DFT results

β-gallium(III) oxide (+1% biaxial strain in the (100) plane) was studied in PBEsol, where its computed Eg^dir equals 2.190 eV. When unstrained Ga2O3 (β, C2/m) is measured, the smallest direct gap is 4.9 eV (ARPES).

scandium bismuth aluminum oxide (ScBi2AlO6) (R3, #146) was studied in PBEsol, where its ρ equals 7.493 g/cm³, its average distance from each atom to its closest neighbor equals 2.032 angstrom, its unit cell dimension a equals 5.581 angstrom, its c equals 14.44 angstrom and its average Bi-site bond length (6 nearest neighbors) equals 2.396 angstrom.

Within rSCAN, strontium aluminum niobium oxide (Sr3AlNbO7) (I4mm, #107) is found to have a harmonic mean of the directional hole effective masses of 1.335 mₑ.

Within MACE-MPA-0 (machine-learned potential), indium aluminum arsenide (In2AlAs3) (Imm2, #44) is found to have a volume per atom of 27.4 Å³/atom.

Within PBE+D3(BJ), Pb2CGe (P-4m2, #115) is found to have a K0 of 50 GPa.

silver copper oxide (AgCu3O2) (Cmce, #64) (+1% uniaxial strain along [100]) was studied in PBEsol, where its unit cell dimension a equals 5.788 angstrom, its ρ equals 6.600 g/cm³, its average distance from each atom to its closest neighbor equals 1.873 angstrom, its shortest Cu–neighbor distance in the first coordination shell equals 1.817 angstrom, its longest Cu bond length in the first coordination shell equals 1.818 angstrom and its average transverse strain equals -0.426 %.

Within r2SCAN, intermetallic Ti2NbCu3 (P3m1, #156) (at 15 GPa) is found to have a near-Fermi-level density of states (DOS, window half-width ≈ 0.2 eV) of 0.952 states/eV per atom.

Ti3CN2 (I4/mmm, #139) was studied in WC (remark: doubtful: it includes the strain energy of another functional's geometry), where its formation enthalpy equals -1.64 eV per atom.

auric oxide (Fdd2, #43) was studied in PET-OMAD-S (machine-learned potential), where its isotropic shear modulus μ (Hill approximation) equals 41.05 GPa and its VRH-averaged elastic modulus E equals 107.6 GPa.

Within PBEsol, simple cubic antimony (at 1.5 GPa) is found to have a volume per atom of 28.2 Å³/atom. Measurements on Sb (Pm-3m) at ambient pressure find a volume of 31.55 Å³/atom (diffraction).

Within PBEsol, titanium vanadium niobium oxide (TiV2NbO8) (Cmmm, #65) (+1.2% biaxial strain in the (100) plane) is found to have a volume per atom of 10.6 Å³/atom.

elpasolite dipotassium sodium hexafluoroaluminate was studied in PBEsol, where its electron effective mass m* equals 0.53 mₑ.